Computed values

When Ta3Pd5 (Im-3m) is calculated with a learned potential, on a structure that the potential relaxed and DFT didn't, the volume by a learned potential, on a structure that it relaxed and DFT didn't is 15.60 Å³ per atom, the formation energy by a learned potential, on a structure that it relaxed and DFT didn't is -0.357 eV per atom and the energy above rivals by a learned potential, on a structure that it relaxed and DFT didn't is 116 meV per atom.

When NaZn5Ta5SO21 (P1) is calculated with a learned potential, on a structure that the potential relaxed and DFT didn't, the volume by a learned potential, on a structure that it relaxed and DFT didn't is 12.72 Å³ per atom, the formation energy by a learned potential, on a structure that it relaxed and DFT didn't is -2.426 eV per atom and the energy above rivals by a learned potential, on a structure that it relaxed and DFT didn't is 103 meV per atom.

When CsRu4Si2As2 (P4/mmm) is calculated with a learned potential, on a structure that the potential relaxed and DFT didn't, the volume by a learned potential, on a structure that it relaxed and DFT didn't is 18.50 Å³ per atom, the formation energy by a learned potential, on a structure that it relaxed and DFT didn't is -0.391 eV per atom and the energy above rivals by a learned potential, on a structure that it relaxed and DFT didn't is 132 meV per atom.

We ran a learned potential, on a structure that the potential relaxed and DFT didn't on Mg3MoO6 (R3) and found that its volume by a learned potential, on a structure that it relaxed and DFT didn't is 10.38 Å³ per atom, its formation energy by a learned potential, on a structure that it relaxed and DFT didn't is -2.659 eV per atom and its energy above rivals by a learned potential, on a structure that it relaxed and DFT didn't is 58 meV per atom.

We ran a learned potential, on a structure that the potential relaxed and DFT didn't on Ni3Os2Al6 (Immm) and found that its volume by a learned potential, on a structure that it relaxed and DFT didn't is 13.29 Å³ per atom, its formation energy by a learned potential, on a structure that it relaxed and DFT didn't is -0.551 eV per atom and its energy above rivals by a learned potential, on a structure that it relaxed and DFT didn't is 65 meV per atom.

We ran a learned potential, on a structure that the potential relaxed and DFT didn't on Re10CoSi (Pmm2) and found that its volume by a learned potential, on a structure that it relaxed and DFT didn't is 14.10 Å³ per atom, its formation energy by a learned potential, on a structure that it relaxed and DFT didn't is -0.010 eV per atom and its energy above rivals by a learned potential, on a structure that it relaxed and DFT didn't is 83 meV per atom.

When Au9Ti24N16 (C2/m) is calculated with a learned potential, on a structure that the potential relaxed and DFT didn't, the volume by a learned potential, on a structure that it relaxed and DFT didn't is 12.07 Å³ per atom, the formation energy by a learned potential, on a structure that it relaxed and DFT didn't is -1.316 eV per atom and the energy above rivals by a learned potential, on a structure that it relaxed and DFT didn't is 42 meV per atom.

When zirconium monotelluride (P-3m1) is calculated with a learned potential, on a structure that the potential relaxed and DFT didn't, the volume by a learned potential, on a structure that it relaxed and DFT didn't is 25.06 Å³ per atom, the formation energy by a learned potential, on a structure that it relaxed and DFT didn't is -0.912 eV per atom and the energy above rivals by a learned potential, on a structure that it relaxed and DFT didn't is 160 meV per atom. Experiment gives ZrTe (P-6m2) a volume of 23.63 Å³/atom (diffraction).

When Pd3Pt3Sn2 (P63/mmc) is calculated with a learned potential, on a structure that the potential relaxed and DFT didn't, the volume by a learned potential, on a structure that it relaxed and DFT didn't is 15.72 Å³ per atom, the formation energy by a learned potential, on a structure that it relaxed and DFT didn't is -0.484 eV per atom and the energy above rivals by a learned potential, on a structure that it relaxed and DFT didn't is 33 meV per atom.

When Hf2Nb9Pd2Se2 (I4/mmm) is calculated with a learned potential, on a structure that the potential relaxed and DFT didn't, the volume by a learned potential, on a structure that it relaxed and DFT didn't is 18.33 Å³ per atom, the formation energy by a learned potential, on a structure that it relaxed and DFT didn't is -0.381 eV per atom and the energy above rivals by a learned potential, on a structure that it relaxed and DFT didn't is 123 meV per atom.

When La8Ni7TcN24 (Pm) is calculated with a learned potential, on a structure that the potential relaxed and DFT didn't, the volume by a learned potential, on a structure that it relaxed and DFT didn't is 16.08 Å³ per atom, the formation energy by a learned potential, on a structure that it relaxed and DFT didn't is -0.406 eV per atom and the energy above rivals by a learned potential, on a structure that it relaxed and DFT didn't is 219 meV per atom.

When KBa3ZnTa3N8 (P-4) is calculated with a learned potential, on a structure that the potential relaxed and DFT didn't, the volume by a learned potential, on a structure that it relaxed and DFT didn't is 17.63 Å³ per atom, the formation energy by a learned potential, on a structure that it relaxed and DFT didn't is -0.970 eV per atom and the energy above rivals by a learned potential, on a structure that it relaxed and DFT didn't is 50 meV per atom.

We ran a learned potential, on a structure that the potential relaxed and DFT didn't on Ta22CuSe4 (C222) and found that its volume by a learned potential, on a structure that it relaxed and DFT didn't is 18.16 Å³ per atom, its formation energy by a learned potential, on a structure that it relaxed and DFT didn't is -0.193 eV per atom and its energy above rivals by a learned potential, on a structure that it relaxed and DFT didn't is 52 meV per atom.

We ran a learned potential, on a structure that the potential relaxed and DFT didn't on Re5Ru4Zn6 (P-3c1) and found that its volume by a learned potential, on a structure that it relaxed and DFT didn't is 14.28 Å³ per atom, its formation energy by a learned potential, on a structure that it relaxed and DFT didn't is -0.002 eV per atom and its energy above rivals by a learned potential, on a structure that it relaxed and DFT didn't is 108 meV per atom.

We ran a learned potential, on a structure that the potential relaxed and DFT didn't on Na3GaV2O8 (C2/m) and found that its volume by a learned potential, on a structure that it relaxed and DFT didn't is 12.34 Å³ per atom, its formation energy by a learned potential, on a structure that it relaxed and DFT didn't is -2.341 eV per atom and its energy above rivals by a learned potential, on a structure that it relaxed and DFT didn't is 14 meV per atom.

We ran a learned potential, on a structure that the potential relaxed and DFT didn't on Nb16Si15C (Pmm2) and found that its volume by a learned potential, on a structure that it relaxed and DFT didn't is 15.10 Å³ per atom, its formation energy by a learned potential, on a structure that it relaxed and DFT didn't is -0.544 eV per atom and its energy above rivals by a learned potential, on a structure that it relaxed and DFT didn't is 121 meV per atom.